DFT results

SG4 predicts that a neutral Ta-on-Mo antisite in TaNb6MoC4 (P3m1) (48-atom cell) has a density of states within about 0.4 eV of the Fermi level of 0.454 states/eV per atom. hybrid DFT (HSE06) predicts that LaRuIn4 (Pmma, No. 51) has a density of states within about 0.4 eV of the Fermi level of 0.355 states/eV per atom. AM05 gives tin replacing germanium (Sn_Ge) (site 1 of 2) in La8Ge5Te (I-4, No. 82) (1 in 10) a density of states within about 0.4 eV of the Fermi level of 0.735 states/eV per atom. HISS predicts that zinc replacing nickel (Zn_Ni) in Ir2CoNi (I4/mmm, No. 139) (1 in 8) has a density of states within about 0.4 eV of the Fermi level of 0.360 states/eV per atom, a spin polarisation near the Fermi level of -33.30 % and a largest spin moment on one atom of 2.391 μB. DFT-PBEsol predicts that LaAuAl2 (C2/m, No. 12) has a density of states within about 0.4 eV of the Fermi level of 0.529 states/eV per atom. rVV10 gives As substituting for Se in 2H-NbSe2 (P63/mmc) (1 in 16) (remark: doubtful: the cell isn't fully relaxed) a density of states within about 0.4 eV of the Fermi level of 0.763 states/eV per atom. DFT-PBEsol gives tungsten replacing chromium (W_Cr) in Z phase (NbCrN) (1 in 8) a density of states within about 0.4 eV of the Fermi level of 0.383 states/eV per atom. DFT (LDA) gives bromine replacing sulfur (Br_S) (site 4 of 4) in ZrMoS4 (P-3m1, No. 164) (1 in 32) a density of states within about 0.4 eV of the Fermi level of 0.325 states/eV per atom. DFT-PBEsol predicts that indium replacing magnesium (In_Mg) (site 2 of 2) in SrMg2Pt (R3m, No. 160) (6.25% In) has a density of states within about 0.4 eV of the Fermi level of 0.548 states/eV per atom. DFT (r2SCAN) predicts that a neutral missing vanadium atom (Va_V) (site 2 of 2) in V4Mo3 (R-3m, No. 166) (28-atom cell) has a density of states within about 0.4 eV of the Fermi level of 0.988 states/eV per atom. DFT (r2SCAN) gives a neutral O interstitial in MnPt4Pd3 (I4/mmm) (32-atom cell) a density of states within about 0.4 eV of the Fermi level of 0.933 states/eV per atom, a spin polarisation near the Fermi level of 3.30 %, a net spin moment of the cell of 22.05 μB and a largest spin moment on one atom of 4.168 μB. OFR2 gives β-ZrSi (Cmcm) a density of states within about 0.4 eV of the Fermi level of 0.345 states/eV per atom. hybrid DFT (HSE06) predicts that oxygen replacing carbon (O_C) in Ni3C (R-3c, No. 167) (1 in 8) has a density of states within about 0.4 eV of the Fermi level of 0.350 states/eV per atom. hybrid DFT (HSE06) gives Sc3Rh2Al (P4/mmm, No. 123) a density of states within about 0.4 eV of the Fermi level of 0.334 states/eV per atom. r2SCAN+D3(BJ)-ATM gives silicon replacing carbon (Si_C) in Ti3AlC (Cmcm, No. 63) (1 in 6) a density of states within about 0.4 eV of the Fermi level of 0.621 states/eV per atom. DFT (r2SCAN) predicts that Ni2Pt2AlSi7 (Fmm2, No. 42) has a density of states within about 0.4 eV of the Fermi level of 0.174 states/eV per atom. DFT-PBEsol gives Nb3VMo2Si2 (Pmm2) a density of states within about 0.4 eV of the Fermi level of 0.707 states/eV per atom, a shear modulus (Hill average) of 118.3 GPa, a Young's modulus (Hill average) of 301.4 GPa, a highest zone-centre vibration of the computed cell of 335.6 cm⁻¹, an energy of mixing from V2MoSi and Nb2MoSi in the P42/mmc structure of 15.45 meV/atom and a Poisson's ratio (Hill average) of 0.273. DFT (r2SCAN) predicts that Ba3Rh3Cu2IrSn6 (F222, No. 22) has a density of states within about 0.4 eV of the Fermi level of 0.571 states/eV per atom. MS-B86bl gives Sn substituting for Nb (next to 9 Nb and 5 Ta) in Ta2Nb5 (C2/m) (1 in 20) a density of states within about 0.4 eV of the Fermi level of 1.195 states/eV per atom. BEEF-vdW predicts that a neutral missing aluminum atom (v_Al) in Co2AlGe2 (P-3m1, No. 164) (30-atom cell) has a density of states within about 0.4 eV of the Fermi level of 0.589 states/eV per atom. hybrid DFT (HSE06) predicts that platinum replacing palladium (Pt_Pd) in YPd2Si2 (I4/mmm, No. 139) (25% Pt) has a density of states within about 0.4 eV of the Fermi level of 0.391 states/eV per atom. hybrid DFT (HSE06) gives gold replacing copper (Au_Cu) in HfCu4Al (F-43m, No. 216) (1 in 16) a density of states within about 0.4 eV of the Fermi level of 0.366 states/eV per atom. rev-vdW-DF2 predicts that a neutral missing niobium atom (v_Nb) (9-fold site) in Nb3Te2 (I4/mmm, No. 139) (25-atom cell) has a density of states within about 0.4 eV of the Fermi level of 0.639 states/eV per atom. TM predicts that a neutral missing germanium atom (v_Ge) (next to 2 Ni, 4 Pt and 2 Ru) in RuPt4NiGe4 (Amm2, No. 38) (30-atom cell) has a density of states within about 0.4 eV of the Fermi level of 0.461 states/eV per atom. SOGGA predicts that a neutral nickel-on-copper antisite defect (Ni_Cu) in Ni7Cu2 (P-62m, No. 189) (27-atom cell) has a density of states within about 0.4 eV of the Fermi level of 1.541 states/eV per atom, a spin polarisation near the Fermi level of -60.02 %, a net spin moment of the cell of 12.18 μB and a largest spin moment on one atom of 0.671 μB. HSEsol gives a neutral missing chromium atom (v_Cr) in MoCrC (P3m1, No. 156) (27-atom cell) a density of states within about 0.4 eV of the Fermi level of 0.451 states/eV per atom. DFT (r2SCAN) predicts that a neutral missing tantalum atom (v_Ta) in TaPd6Al (P4/mmm, No. 123) (32-atom cell) has a density of states within about 0.4 eV of the Fermi level of 0.548 states/eV per atom. DFT (r2SCAN) gives a neutral ruthenium-on-magnesium antisite defect (Ru_Mg) in MgVRuCo (F-43m, No. 216) (32-atom cell) a density of states within about 0.4 eV of the Fermi level of 0.474 states/eV per atom, a spin polarisation near the Fermi level of 33.67 %, a net spin moment of the cell of 5.714 μB and a largest spin moment on one atom of 1.382 μB. rSCAN gives Au3Ag2 (P4/m, No. 83) a density of states within about 0.4 eV of the Fermi level of 0.246 states/eV per atom. vdW-DF2 gives Heusler NbCo2Al (Fm-3m) a density of states within about 0.4 eV of the Fermi level of 0.488 states/eV per atom, a spin polarisation near the Fermi level of 22.50 % and a largest spin moment on one atom of 0.988 μB. Experimentally, it has an ordered moment of 0.67 μB (for Co). DFT-PBEsol gives arsenic replacing silicon (As_Si) in CaRhSi (P4/nmm, No. 129) (1 in 8) a density of states within about 0.4 eV of the Fermi level of 0.510 states/eV per atom. DFT (r2SCAN) predicts that zirconium replacing lanthanum (Zr_La) (9-fold site) in La4NiGa3 (Pmm2, No. 25) (1 in 16) has a density of states within about 0.4 eV of the Fermi level of 0.882 states/eV per atom.